Computed values

CdSnSb2 in I-42d, temperature: 300 / Boltzmann equation in PET-MAD, on a structure that the potential relaxed and DFT didn't / orientationally averaged κph at room temperature from the BTE with MLIP force constants 7.25 W/mK / κph at room temperature along the most thermally conductive direction, from the BTE using a machine learning potential (MLP) 7.46 W/mK / smallest eigenvalue of κ_lat (ML potential, phonon BTE, T = 300 K) 7.15 W/mK / κL anisotropy (max/min) at room temperature from the phonon BTE with an ML potential 1.04 / direction-averaged LTC in the isotopically pure limit at room temperature (MLP-based phonon BTE) 7.33 W/mK / average phonon broadening relative to mode frequency at room temperature from the BTE with a machine-learning force field 1.36 %
zinc blende ZnS in F-43m, no. 216, temperature: 300 / Boltzmann equation in PET-MAD, on a structure that the potential relaxed and DFT didn't / orientationally averaged κph at room temperature from the BTE with MLIP force constants 43.85 W/mK / κph at room temperature along the most thermally conductive direction, from the BTE using a machine learning potential (MLP) 43.85 W/mK / smallest eigenvalue of κ_lat (ML potential, phonon BTE, T = 300 K) 43.85 W/mK / κL anisotropy (max/min) at room temperature from the phonon BTE with an ML potential 1.00 / direction-averaged LTC in the isotopically pure limit at room temperature (MLP-based phonon BTE) 50.10 W/mK / average phonon broadening relative to mode frequency at room temperature from the BTE with a machine-learning force field 1.84 %; vs experimental value: thermal conductivity = 27 W/(m K) (300 K)
farringtonite trimagnesium phosphate in P21/c, no. 14, temperature: 300 / Boltzmann equation in PET-MAD, on a structure that the potential relaxed and DFT didn't / orientationally averaged κph at room temperature from the BTE with MLIP force constants 7.23 W/mK / κph at room temperature along the most thermally conductive direction, from the BTE using a machine learning potential (MLP) 9.39 W/mK / smallest eigenvalue of κ_lat (ML potential, phonon BTE, T = 300 K) 5.68 W/mK / κL anisotropy (max/min) at room temperature from the phonon BTE with an ML potential 1.65 / direction-averaged LTC in the isotopically pure limit at room temperature (MLP-based phonon BTE) 7.28 W/mK / average phonon broadening relative to mode frequency at room temperature from the BTE with a machine-learning force field 1.45 %
Ga4SnO7 in Pmn21, no. 31, temperature: 300 / Boltzmann equation in PET-MAD, on a structure that the potential relaxed and DFT didn't / orientationally averaged κph at room temperature from the BTE with MLIP force constants 3.62 W/mK / κph at room temperature along the most thermally conductive direction, from the BTE using a machine learning potential (MLP) 3.78 W/mK / smallest eigenvalue of κ_lat (ML potential, phonon BTE, T = 300 K) 3.46 W/mK / κL anisotropy (max/min) at room temperature from the phonon BTE with an ML potential 1.09 / direction-averaged LTC in the isotopically pure limit at room temperature (MLP-based phonon BTE) 3.64 W/mK / average phonon broadening relative to mode frequency at room temperature from the BTE with a machine-learning force field 1.60 %
FeB2O4 in P-1, no. 2, temperature: 300 / Boltzmann equation in PET-OMat, on a structure that the potential relaxed and DFT didn't (remark: without scattering by spins) / orientationally averaged κph at room temperature from the BTE with MLIP force constants 9.94 W/mK / κph at room temperature along the most thermally conductive direction, from the BTE using a machine learning potential (MLP) 14.58 W/mK / smallest eigenvalue of κ_lat (ML potential, phonon BTE, T = 300 K) 5.72 W/mK / κL anisotropy (max/min) at room temperature from the phonon BTE with an ML potential 2.55 / direction-averaged LTC in the isotopically pure limit at room temperature (MLP-based phonon BTE) 10.13 W/mK / lattice thermal conductivity along the a axis at room temperature from the Boltzmann transport equation with a machine learning interatomic potential 6.76 W/mK
calcium sulfide in F-43m, no. 216, temperature: 300 / Boltzmann equation in PET-MAD, on a structure that the potential relaxed and DFT didn't / orientationally averaged κph at room temperature from the BTE with MLIP force constants 22.18 W/mK / κph at room temperature along the most thermally conductive direction, from the BTE using a machine learning potential (MLP) 22.18 W/mK / smallest eigenvalue of κ_lat (ML potential, phonon BTE, T = 300 K) 22.18 W/mK / κL anisotropy (max/min) at room temperature from the phonon BTE with an ML potential 1.00 / direction-averaged LTC in the isotopically pure limit at room temperature (MLP-based phonon BTE) 22.64 W/mK / average phonon broadening relative to mode frequency at room temperature from the BTE with a machine-learning force field 0.83 %
strontium peroxide in C2/c, no. 15, temperature: 300 / Boltzmann equation in PET-MAD, on a structure that the potential relaxed and DFT didn't / orientationally averaged κph at room temperature from the BTE with MLIP force constants 6.82 W/mK / κph at room temperature along the most thermally conductive direction, from the BTE using a machine learning potential (MLP) 7.30 W/mK / smallest eigenvalue of κ_lat (ML potential, phonon BTE, T = 300 K) 6.16 W/mK / κL anisotropy (max/min) at room temperature from the phonon BTE with an ML potential 1.19 / direction-averaged LTC in the isotopically pure limit at room temperature (MLP-based phonon BTE) 6.84 W/mK / average phonon broadening relative to mode frequency at room temperature from the BTE with a machine-learning force field 2.31 %
CdIn3AsSe4 in P1, temperature: 300 / Boltzmann equation in PET-MAD, on a structure that the potential relaxed and DFT didn't / orientationally averaged κph at room temperature from the BTE with MLIP force constants 3.97 W/mK / κph at room temperature along the most thermally conductive direction, from the BTE using a machine learning potential (MLP) 4.56 W/mK / smallest eigenvalue of κ_lat (ML potential, phonon BTE, T = 300 K) 3.41 W/mK / κL anisotropy (max/min) at room temperature from the phonon BTE with an ML potential 1.34 / direction-averaged LTC in the isotopically pure limit at room temperature (MLP-based phonon BTE) 4.01 W/mK / average phonon broadening relative to mode frequency at room temperature from the BTE with a machine-learning force field 1.18 %
Mn3Fe4P6O24 in P-1, no. 2, temperature: 300 / Boltzmann equation in PET-OMat, on a structure that the potential relaxed and DFT didn't / orientationally averaged κph at room temperature from the BTE with MLIP force constants 2.08 W/mK / κph at room temperature along the most thermally conductive direction, from the BTE using a machine learning potential (MLP) 2.33 W/mK / smallest eigenvalue of κ_lat (ML potential, phonon BTE, T = 300 K) 1.69 W/mK / κL anisotropy (max/min) at room temperature from the phonon BTE with an ML potential 1.38 / direction-averaged LTC in the isotopically pure limit at room temperature (MLP-based phonon BTE) 2.08 W/mK / average phonon broadening relative to mode frequency at room temperature from the BTE with a machine-learning force field 2.30 %
Ca2V3O8 in C2/m, no. 12, temperature: 300 / Boltzmann equation in PET-OMat, on a structure that the potential relaxed and DFT didn't (remark: without scattering by spins) / orientationally averaged κph at room temperature from the BTE with MLIP force constants 5.68 W/mK / κph at room temperature along the most thermally conductive direction, from the BTE using a machine learning potential (MLP) 6.77 W/mK / smallest eigenvalue of κ_lat (ML potential, phonon BTE, T = 300 K) 4.72 W/mK / κL anisotropy (max/min) at room temperature from the phonon BTE with an ML potential 1.43 / direction-averaged LTC in the isotopically pure limit at room temperature (MLP-based phonon BTE) 5.69 W/mK / lattice thermal conductivity along the a axis at room temperature from the Boltzmann transport equation with a machine learning interatomic potential 4.94 W/mK
CsYZnTe3 in Cmcm, temperature: 300 / Boltzmann equation in PET-OMAD, on a structure that the potential relaxed and DFT didn't / orientationally averaged κph at room temperature from the BTE with MLIP force constants 0.84 W/mK / κph at room temperature along the most thermally conductive direction, from the BTE using a machine learning potential (MLP) 1.28 W/mK / smallest eigenvalue of κ_lat (ML potential, phonon BTE, T = 300 K) 0.30 W/mK / κL anisotropy (max/min) at room temperature from the phonon BTE with an ML potential 4.23 / direction-averaged LTC in the isotopically pure limit at room temperature (MLP-based phonon BTE) 0.85 W/mK / average phonon broadening relative to mode frequency at room temperature from the BTE with a machine-learning force field 3.20 %
BaZn2Sb2 in Pnma, no. 62, temperature: 300 / Boltzmann equation in PET-MAD, on a structure that the potential relaxed and DFT didn't / orientationally averaged κph at room temperature from the BTE with MLIP force constants 1.11 W/mK / κph at room temperature along the most thermally conductive direction, from the BTE using a machine learning potential (MLP) 1.59 W/mK / smallest eigenvalue of κ_lat (ML potential, phonon BTE, T = 300 K) 0.85 W/mK / κL anisotropy (max/min) at room temperature from the phonon BTE with an ML potential 1.88 / direction-averaged LTC in the isotopically pure limit at room temperature (MLP-based phonon BTE) 1.12 W/mK / average phonon broadening relative to mode frequency at room temperature from the BTE with a machine-learning force field 2.49 %; vs experimental value: thermal conductivity = 1.6 W/(m K) (295 K, less the electrons' part, room-temperature lattice thermal conductivity)